## Hg2STe (space group I-42d)
HSE06 results
calculated bandgap energy: 0.00 eV

## Al3ReZr3Si2 (space group P-62m, hexagonal)
M06-SX results
calculated bandgap energy: 0.00 eV

## Ba3GeS4 (space group P4/mmm, tetragonal)
B3LYP results
calculated bandgap energy: 2.45 eV

## Mn4GeC2As (space group P-6m2)
HSEsol results
calculated bandgap energy: 0.00 eV

## anatase TiO2 (space group I4_1/amd, tetragonal), biaxially strained by -2% in the (001) plane
GW (G₀W₀@PBE) results
calculated bandgap energy: 3.87 eV
measured: unstrained TiO2 (anatase, I41/amd): band gap 3.2 eV (bulk)

## ordered In0.4Ga0.2Al0.4N (space group I-4m2, tetragonal)
LDA results
calculated bandgap energy: 1.13 eV

## CoHf4P (space group P4/mcc, tetragonal), uniaxial [001] strain of -2.25%
WC results
calculated bandgap energy: 0.00 eV

## Na2HgMnCl6 (space group R3), spins alternating (10-10) planes
HSE06 results
calculated bandgap energy: 2.83 eV

## Ba2BiTaO6 (space group C2/m)
HSE06 results
calculated bandgap energy: 3.46 eV
measured: Ba2BiTaO6 (R-3): band gap 3.2 eV (film, 40 nm, optical absorption)

## VSi (space group P213)
HSE06 results
calculated bandgap energy: 0.00 eV

## PbIn4Ge3Te4 (space group Pm, monoclinic), biaxially strained by +1.5% in the (001) plane
HSE03 results
calculated bandgap energy: 0.00 eV

## chalcopyrite GaCuSe2, under +1.2% shear between [110] and [001]
r²SCAN0 results
calculated bandgap energy: 2.22 eV
measured: unstrained GaCuSe2 (I-42d): band gap 1.64 eV

## Ag2CuAl (space group P4/mmm)
HISS results
remark: doubtful: it relaxed to a cell whose proportions differ from the given one's by over 8%
calculated bandgap energy: 0.00 eV

## Pd5In2 (space group Cccm)
HSE06 results
calculated bandgap energy: 0.00 eV

## C10H5ClF2As2OS (space group P-1)
HSE06+D3(BJ) results
calculated bandgap energy: 2.71 eV

## BaAuBiSe3 (space group P21/m)
r²SCAN50 results
calculated bandgap energy: 3.52 eV

## Ni12AlSb3 (space group P4/mmm), on the lattice of Ni12AlAs3
LDA results
calculated bandgap energy: 0.00 eV

## BaSrRh2O6 (space group P3m1)
HSE06 results
calculated bandgap energy: 0.00 eV

## IrPtNi3Al5 (space group P4mm)
PBEsol results
calculated bandgap energy: 0.00 eV

## AlCaCl6 (space group Fm-3m, cubic)
PBEsol results
calculated bandgap energy: 0.00 eV

## CoFe8 (space group I4/mmm, tetragonal)
GAM results
calculated bandgap energy: 0.00 eV

## NbNi2Pt3Al2 (space group P3m1)
HSE06 results
calculated bandgap energy: 0.00 eV

## ordered Cd0.2Zn0.8Se0.6Te0.4 (space group Cm, monoclinic), +1.6% (001) biaxial strain, out-of-plane dimension fixed
HSE06 results
calculated bandgap energy: 1.57 eV

## 3R-MoSe2 (space group R3m)
HSE06+D3(BJ) results
calculated bandgap energy: 1.14 eV
measured: MoSe2 (R3m): optical gap 1.54 eV (nanostructure, 1 layer, photoluminescence)

## C51H33Cl3O4S4 (space group P1, triclinic)
evGW0@r²SCAN results
calculated bandgap energy: 5.10 eV

## C3H3IO2 (space group Cmce, orthorhombic), under an applied pressure of 1 GPa
PBEsol0 results
calculated bandgap energy: 4.16 eV

## Ti5TaSb2 (space group P-4m2)
MS2 results
calculated bandgap energy: 0.00 eV

## vacancy-ordered double perovskite SnK2Cl6 (space group Fm-3m, cubic)
HSE03 results
calculated bandgap energy: 3.51 eV

## CuNa2F4 (space group P2_1/c, monoclinic), biaxially strained by +1.2% in the (010) plane
PBEsol results
calculated bandgap energy: 0.89 eV

## Sn2HfTe6 (space group C2/m, monoclinic)
vdW-DF results
calculated bandgap energy: 0.00 eV

## CoIr5 (space group Amm2, orthorhombic), ↑↑↓↓ spin order
r2SCAN results
calculated bandgap energy: 0.00 eV

## InGaAl8As4P6 (space group Pm)
evGW@r²SCAN results
calculated bandgap energy: 2.10 eV